compound, space group, measured, theory, result
ScGaO3, P63cm, -, HSE06, theoretical minimum direct energy gap 5.11 eV
La3PdAg2In3, P-62m, -, PBEsol, cell volume per atom 24 Å3/atom
"Al (A1 structure, Fm-3m)", -, -, PBE surface energies in the Wulff construction, {100} area fraction 15.2 %; fraction of the surface made up of the dominant crystal faces 52.7 %
CaRuSiH(001) surface, P4/nmm, -, r2SCAN+rVV10, γ_surf 1.4 J/m2
"NV⁻ in strained 3C-SiC (3 back-site Sn atoms, ε = (−1.4, +0.6, −1)%)", -, -, "PBE (216 sites)", axial zero-field splitting 1091 MHz; ZFS parameter E 21.8 MHz; ¹³C isotropic hyperfine constant a at the C1 site 82.8 MHz; b(¹³C) at C1 20.8 MHz
PdAu2TiO6(001) surface, C2/m, -, r2SCAN+rVV10, semilocal IP 6.86 eV; electron affinity (semilocal DFT) 5.49 eV
Cs3Tl2Cl9, P-3m1, Cs3Tl2Cl9 (R-3c): volume 30.89 Å³/atom (diffraction), r2SCAN+rVV10, cell volume per atom 30 Å3/atom
Cu5Be2In, P4/mmm, -, r2SCAN, mass density 8.03 g cm⁻³; energy relative to competing phases 25 meV atom⁻¹; crystal binding energy relative to isolated atoms 3.73 eV per atom; density of states at the Fermi level 0.22 per eV per atom